{"compound": "ZrMoO5", "space_group": "C2/c", "method": "DFT-HSE06", "computed bandgap [eV]": 3.64}
{"compound": "orthorhombic PtGeS", "space_group": "Pca21", "method": "DFT-HSE06", "computed bandgap [eV]": 1.42}
{"compound": "sapphire (Al2O3)", "experimental value": "band gap = 8.7 eV (hR10, ceramic, >99% purity)", "method": "DD-r²SCANH", "computed bandgap [eV]": 10.17}
{"compound": "monoclinic CsEuAsTe3", "space_group": "P21/c", "method": "DFT-HSE06", "computed bandgap [eV]": 1.36}
{"compound": "monoclinic Ba2Ti3Nb4O18 (barium titanium niobium oxide)", "space_group": "P21/c", "method": "an optimally tuned hybrid with spin-orbit coupling", "computed bandgap [eV]": 4.70}
{"compound": "tetragonal CuCd2GaTe4 (copper cadmium gallium telluride)", "space_group": "I-4", "method": "DFT-HSE06", "computed bandgap [eV]": 1.32}
{"compound": "monoclinic GeSi2S6", "space_group": "C2/c", "method": "DD-r²SCANH with spin-orbit coupling", "computed bandgap [eV]": 3.33}
{"compound": "tetragonal Na2GaBO4", "space_group": "I-4", "method": "DFT-r2SCAN", "computed bandgap [eV]": 4.58}
{"compound": "monoclinic Tl2Hg3Se4 (thallium mercury selenide)", "space_group": "C2/c", "experimental value": "optical gap = 1.57 eV (at an unstated temperature)", "method": "G0W0 with spin-orbit coupling", "computed bandgap [eV]": 1.92}
{"compound": "tetragonal Zn3Mn9O16 (zinc manganese oxide)", "space_group": "P-4m2", "method": "DFT-HSE06", "computed bandgap [eV]": 2.92}
{"compound": "monoclinic Y8Sc24N32Cl", "space_group": "C2", "system": "NSP calculation", "method": "DFT-r2SCAN", "computed bandgap [eV]": 0.00}
{"compound": "rhombohedral Bi6O8S", "space_group": "R-3", "method": "DFT-HSE06", "computed bandgap [eV]": 2.90}
{"compound": "hexagonal YCo(CN)6", "space_group": "P63/mmc", "method": "DFT (LDA)", "computed bandgap [eV]": 4.19}
{"compound": "tetragonal ordered Mg0.5Hg0.5Te", "space_group": "I-42d", "method": "DFT-HSE06", "computed bandgap [eV]": 1.61}
{"compound": "Ag2MnGeTe4", "space_group": "I-42m", "method": "DFT-r2SCAN", "computed bandgap [eV]": 0.26}
{"compound": "rhombohedral Pd7MoSe16 (palladium molybdenum selenide)", "space_group": "R-3", "method": "DFT-HSE06", "computed bandgap [eV]": 0.00}